DFT results

crystal; space group; system; functional; theoretical bandgap [eV]; experiment
Ba3Hf2O7; I4/mmm; -; DD-r2SCANH with spin-orbit coupling; 6.15; -
Sr24V15O60(PO4); R3m; -; HSE06; 5.28; -
C4N5S3; P-1; -; HSE06; 1.11; -
Ta₅₄P; P4/mmm; spin polarization neglected; r2SCAN; 0.00; -
cubic antiperovskite Mg₃SbN; -; -; HSE06; 1.41; Mg3SbN (Pm-3m): smallest direct gap = 1.3 eV (film, 295 K, optical absorption onset)
MgCdZn₂Se₄; I4̄2m; -; HSE06; 2.43; -
Ni₂ZnB; C2/m; -; r2SCAN; 0.00; -
Ba5OS4; I4; -; HSE06; 3.25; -
In₈(AsClF₅)(AsF₆)₇; P1; -; r2SCAN; 3.43; -
La5IrSe4; I4/mmm; -; r2SCAN; 0.00; -
Y₇In₃N₂; Cmmm; -; HSE06; 0.00; -
Cd₂SeS; P4̄m2; -; DD-r2SCANH with spin-orbit coupling; 2.05; -